First-principles data

## diopside (CaMgSi2O6) (C2/c)
revPBE results
lattice constant a: 9.991 Å
lattice constant b: 9.136 Å
lattice constant c: 5.383 Å
cell angle β: 106.94 degrees
expt.: a = 9.752, b = 8.926, c = 5.248 Å (powder XRD, on the paper's own axes)

## full-Heusler Ru$_{2}$HfSn
B3LYP results
computed band gap: 0.6 eV

## lawrencite (ferrous chloride) (R$\bar{3}$m)
rVV10 results
remark: in its own antiferromagnetic order
net moment: 0.0 μB/atom
expt.: saturation moment per atom = 1.467 μB (single crystal, in a saturating field, 4.2 K, saturation magnetisation above the metamagnetic transition)

## gillespite I (BaFeSi$_{4}$O$_{10}$)
r2SCAN results
cohesive energy: 6.25 eV per atom

## Ba$_{2}$YCu$_{3}$O$_{7}$ (yttrium barium copper oxide) (Pmmm)
LDA results
energy of formation: -2.1 eV/atom
expt.: formation enthalpy = -2660 kJ/mol (solution calorimetry)

## orthorhombic ZnSiN2 (Pna21)
revPBE+D3 results
lattice constant a: 5.223 Å
lattice constant b: 6.243 Å
lattice constant c: 5.023 Å
expt.: a = 5.246, b = 6.28, c = 5.022 Å (powder XRD, on the paper's own axes)

## jamesonite Pb$_{4}$FeSb$_{6}$S$_{14}$
revPBE+D3 results
remark: D3 may have made this false
lattice constant a: 3.937 Å
lattice constant b: 18.707 Å
lattice constant c: 15.500 Å
cell angle β: 91.82 degrees

## Aurivillius-phase strontium bismuth niobate (Cmc2$_{1}$)
r²SCAN, harmonic results
highest phonon at Γ with LO-TO splitting: 885 cm⁻¹